Simulation summary

Cl (No. 64), under an applied pressure of 6 GPa
functional: PET-OMat-S+D3(BJ) (machine-learned potential)
cell volume per atom: 20.1 Å³/atom
lab value: Cl (Cmce) at ambient pressure: volume 29.12 Å³/atom (160 K, diffraction)

Mo-Ag-Co compound MoAg<sub>2</sub>Co (No. 63)
functional: PBEsol
cell volume per atom: 14.8 Å³/atom

hcp Cu (P63/mmc)
functional: r²SCAN
cell volume per atom: 11.6 Å³/atom
lab value: Cu (Fm-3m): volume 11.50 Å³/atom (diffraction)

Cu-Sn-Bi compound CuSnBi (No. 166), under an applied pressure of 6 GPa
functional: SevenNet-l3i5 (machine-learned potential)
cell volume per atom: 23.0 Å³/atom

Mg2ZnAl (P21/m), P21/m order with 0% unlike pairs
functional: PBEsol
cell volume per atom: 18.6 Å³/atom

ZrWGe (zirconium tungsten germanide) (No. 129)
functional: PBEsol
cell volume per atom: 17.4 Å³/atom

Ni-Zr-Ti compound Ni<sub>8</sub>Zr<sub>5</sub>Ti<sub>3</sub> (No. 139)
functional: PET-MAD-S 1.6 (machine-learned potential)
cell volume per atom: 15.3 Å³/atom

Sb<sub>6</sub>TeSe<sub>3</sub> (No. 6), +2.4% isotropic strain within the (100) plane
functional: PBEsol
cell volume per atom: 29.0 Å³/atom

Ag-Al compound Ag<sub>2</sub>Al<sub>3</sub> (No. 139)
functional: r²SCAN
cell volume per atom: 16.4 Å³/atom

Ba<sub>3</sub>CoC<sub>4</sub> (barium cobalt carbide) (No. 12)
functional: PBEsol
cell volume per atom: 19.9 Å³/atom

Au-Sn-Bi compound Au<sub>2</sub>SnBi (No. 156)
functional: BEEF-vdW
cell volume per atom: 26.2 Å³/atom

Bi2SbTe3 (P-3m1), -3% uniaxial strain along [0001]
functional: r²SCAN+D3(BJ)
cell volume per atom: 33.5 Å³/atom

CdI2-type TiTe<sub>2</sub>, ε_[11-20] = -0.5%, uniaxial
functional: r²SCAN+D3(BJ)
cell volume per atom: 26.9 Å³/atom
lab value: unstrained TiTe2 (P-3m1): volume 26.76 Å³/atom (diffraction)

Ta2Mo5Co (Pmmm)
functional: r²SCAN
cell volume per atom: 15.6 Å³/atom

ScIn<sub>2</sub>Ga<sub>2</sub>N<sub>5</sub> (scandium indium gallium nitride) (No. 71)
functional: PBEsol
cell volume per atom: 11.1 Å³/atom

PtPbH<sub>6</sub> (platinum lead hydride) (No. 166)
functional: WC
cell volume per atom: 9.8 Å³/atom

PtPdRb2O4 (C2), Amm2 ordering
functional: PBEsol
remark: doubtful: it relaxed to a cell whose proportions differ from the given one's by over 8%
cell volume per atom: 21.4 Å³/atom

Ti<sub>2</sub>S<sub>3</sub> (titanium sulfide) (No. 148), ε_[11-20] = +1.5%, uniaxial
functional: PBEsol
cell volume per atom: 17.0 Å³/atom

Hg<sub>5</sub>BeS<sub>4</sub>Te<sub>2</sub> (No. 156)
functional: PET-MAD-S 1.6 (machine-learned potential)
cell volume per atom: 26.9 Å³/atom

ZnPb<sub>3</sub>Se<sub>3</sub>Te (No. 6)
functional: MACE-MPA-0 (machine-learned potential)
cell volume per atom: 35.8 Å³/atom

LaAlF6 (Fm-3m), -1% uniaxial strain along [110]
functional: PBEsol
cell volume per atom: 17.6 Å³/atom

Cs-K-In-Bi compound CsKInBi (No. 160), under an applied pressure of 1.5 GPa
functional: PBEsol
cell volume per atom: 38.4 Å³/atom

CdZrO<sub>3</sub> (cadmium zirconium oxide) (No. 62)
functional: vdW-DF2
cell volume per atom: 13.7 Å³/atom

Ge<sub>2</sub>SnS<sub>2</sub>Te (No. 164)
functional: MACE-MPA-0 (machine-learned potential)
cell volume per atom: 24.0 Å³/atom

Y<sub>3</sub>O (yttrium oxide) (No. 167)
functional: PBEsol
cell volume per atom: 22.3 Å³/atom

Sr<sub>2</sub>WO<sub>4</sub> (strontium tungsten oxide) (No. 139), +2% isotropic strain within the (100) plane
functional: vdW-DF3-opt2
cell volume per atom: 14.4 Å³/atom

Co-Ni-Cu compound CoNiCu<sub>6</sub> (No. 65)
functional: r²SCAN
cell volume per atom: 11.3 Å³/atom

Nb2TaSiGe5 (C2)
functional: PBEsol
cell volume per atom: 15.6 Å³/atom

Mg-Nb-Ni compound MgNbNi<sub>2</sub> (No. 225)
functional: HSE06
cell volume per atom: 13.8 Å³/atom

ErRu2GaC (No. 63)
functional: PBEsol
cell volume per atom: 15.3 Å³/atom

Ti-Ta-Co compound Ti<sub>5</sub>TaCo<sub>6</sub> (No. 65)
functional: r²SCAN
cell volume per atom: 13.5 Å³/atom

Sr-Ni-Ga compound SrNiGa<sub>3</sub> (No. 107)
functional: r²SCAN
cell volume per atom: 19.1 Å³/atom